DFT results

Q: What does PW91 give for tetragonal Zr3TiO8 in P-4m2 (remark: doubtful: it includes the strain energy of another functional's geometry)?
A: The formation energy from the elements is -3.46 eV atom⁻¹.

Task: estimate the GGA-PBE result for Li2TaNbO6 in R3 (+0.75% biaxial strain in the (0001) plane).
Answer: computed Eg^dir 3.530 eV

Q: What does r2SCAN+rVV10 give for monoclinic Sn2OF2 in C2/m (+0.5% isotropic strain within the (001) plane) (remark: doubtful: the k-points may have missed a band edge, or a crossing of bands)?
A: The hole effective mass (harmonic mean over directions) is 0.936 m_e.

Task: estimate the GGA-PBEsol result for rock-salt lead telluride in Fm-3m (uniaxial strain ε = +2.4% along [001]) (remark: without LO-TO splitting).
Answer: top zone-centre optical mode 44 cm-1
Experiment gives unstrained PbTe (Fm-3m) a highest zone-centre phonon of 31.69 cm⁻¹ (300 K, zone-centre TO phonon).

Q: What does GGA-PBE give for orthorhombic Ga2AlNP2 in Imm2 (under 20 GPa)?
A: The first-shell P bond distance (max.) is 2.238 angstrom and the relative volume change is -13.90 %.

Task: estimate the HSE03 result for SnGeSb2Te5 in R3m.
Answer: computed Eg^dir 0.214 eV

Task: estimate the GGA-PBE result for KLaHfTiO6 in F-43m (at 12 GPa).
Answer: computed band gap 2.42 eV

Task: estimate the SevenNet-l3i5 (machine-learned potential) result for Al3AgSn in Cm (at 2.5 GPa) (remark: doubtful).
Answer: volume per atom 18.6 Å3/atom

Q: What does r²SCAN give for hexagonal hafnium silicate in P-6m2?
A: The volume per atom is 22.9 Å3/atom.
In experiments on HfSiO4 (I41/amd), the volume is 10.73 Å³/atom (diffraction).

Task: estimate the GGA-PBE result for tetragonal Cs2SnGeI6 in P4/m.
Answer: volume per atom 46.2 Å3/atom

Q: What does r²SCAN give for In3P2As in I-4m2 (+1.6% biaxial strain in the (100) plane, other dimensions held)?
A: The computed band gap is 0.43 eV.

Task: estimate the PET-OMat-S (machine-learned potential) result for rock-salt barium selenide in Fm-3m (under 0.5 GPa).
Answer: B0 37 GPa
In experiments on BaSe (Fm-3m) at ambient pressure, the bulk modulus is 39.6 GPa (298 K, isothermal).

Q: What does rev-vdW-DF2 give for trigonal WMo3Se2Te6 in P3m1 (+3% isotropic strain within the (0001) plane)?
A: The energy difference ΔE with respect to the unstrained lattice is 20.59 meV per atom and the average in-plane stress (tensile positive) is 4.444 GPa.

Task: estimate the r2SCAN+D3(BJ) result for HfPtSe4 in C2/m.
Answer: shortest Pt–X distance (X in the first shell) 2.540 angstrom and first-shell Pt bond distance (max.) 2.556 angstrom

Q: What does PBEsol+D3 give for monoclinic CaBaO4 in P2_1/c (remark: doubtful: it includes the strain energy of another functional's geometry)?
A: The formation energy from the elements is -2.13 eV atom⁻¹.

Task: estimate the r²SCAN result for a 2D form of MoSSe.
Answer: electron affinity (EA) 4.02 eV

Task: estimate the LDA result for monoclinic GeSi3O8 in C2 (-0.8% isotropic strain within the (001) plane).
Answer: effective mass of electrons 0.56 m_e

Q: What does MACE-MPA-0 (machine-learned potential) give for orthorhombic Co3Fe2Ni in Pmm2 (remark: without LO-TO splitting)?
A: The top zone-centre optical mode is 230 cm-1.

Q: What does GGA-PBE give for orthorhombic In2AlP2Sb in Imm2?
A: The computed Eg^dir is 0.338 eV.

Q: What does GGA-PBEsol give for cubic Ba2ZrSnO6 in Fm-3m (under 6 GPa)?
A: The computed Eg^dir is 4.526 eV.
Experiment gives BaZr0.5Sn0.5O3 (alloy, Pm-3m) at ambient pressure a band gap of 4.2 eV (UV-vis diffuse reflectance at room temperature).

Q: What does SCAN give for tetragonal PbSnSeTe in P4/mmm (+3% isotropic strain within the (001) plane)?
A: The energy difference ΔE with respect to the unstrained lattice is 19.78 meV per atom and the average in-plane stress (tensile positive) is 3.189 GPa.

Q: What does LDA give for rhombohedral Ge2As2STe4 in R3m (+2% (0001) biaxial strain, out-of-plane dimension fixed)?
A: The computed Eg^dir is 0.393 eV.

Task: estimate the LDA result for monoclinic Sn2Ge2SeSTe2 in Pm (+3% (001) biaxial strain, out-of-plane dimension fixed).
Answer: computed Eg^dir 0.249 eV

Q: What does MACE-MPA-0 (machine-learned potential) give for trigonal YScAlN3 in P3m1?
A: The lowest zone-centre optic mode frequency (negative when imaginary) is 130.8 cm-1.